First-principles data

Within PBE, IrCo3Si4 (R3) is found to have a lowest zone-center optical phonon frequency (negative if imaginary) of 134.9 cm-1. CaF4Mn (I4/mcm) (-1.2% biaxial strain parallel to (001)) was studied in PBE, where its highest spin magnetic moment among all atomic sites equals 4.157 Bohr magnetons, its energy relative to the unstrained structure equals 1.681 meV/atom and its half-trace of the in-plane stress tensor (compression negative) equals -1.702 GPa. Within PBEsol, In4N3F3 (C2) is found to have a ΔHf of -0.92 eV per atom. Al2NP (P-4m2) was studied in PBE, where its mean atomic volume equals 15.1 A^3/atom. S8Ti2VZr (P2/m) was studied in SevenNet-0 (machine-learned potential), where its mean atomic volume equals 19.7 A^3/atom. Within PBEsol, P4Sr3 (Fdd2) (remark: doubtful) is found to have an electron band mass of 0.74 mₑ. In experiments on unstrained Ni3Si (Pm-3m), the band gap is 0 eV (metallic, no gap). L12 Ni3Si (+2% biaxial strain parallel to (001)) was studied in WC, where its theoretical bandgap equals 0.00 eV. AlAs5Ga3In (R3m) was studied in PET-OMat-S (machine-learned potential) (remark: without LO-TO splitting), where its maximum zone-center phonon frequency (no LO-TO splitting) equals 352 cm-1. Within LDA, InAlAsSb (P3m1) is found to have a ΔHf of -0.20 eV per atom. Within LDA, Ta2ZnSn (Pmmm) (-0.8% biaxial strain in the (001) plane) (remark: doubtful) is found to have an average electron speed at the Fermi level of 4.316 10⁵ m/s. O3Se3W2 (Cmmm) was studied in PET-OMAD-S (machine-learned potential), where its mean atomic volume equals 20.2 A^3/atom. Within PBE, a nanosheet of S4SnTi (in-plane strain: +3%, biaxial) is found to have an energy relative to the unstrained structure of 15.66 meV/atom and a mean normal membrane stress (tension positive) of 2.127 N/m. Within PBEsol, AsIn3Sb2 (I-4m2) (+0.75% biaxial strain parallel to (001)) is found to have a strain component in the direction normal to (001) of -0.880 %. Pb4SSeTe2 (Pmm2) was studied in PBEsol, where its mean atomic volume equals 30.1 A^3/atom. Within r2SCAN, HfO8Ti2Zr (Cm) (-3% uniaxial strain parallel to [010]) (remark: without LO-TO splitting) is found to have a maximum zone-center phonon frequency (no LO-TO splitting) of 866 cm-1. As measured, LiV2O5 (Cmcm) has a volume of 12.53 Å³/atom (diffraction). LiV2O5 (Pmn21) was studied in PBE+U, where its mean atomic volume equals 12.8 A^3/atom.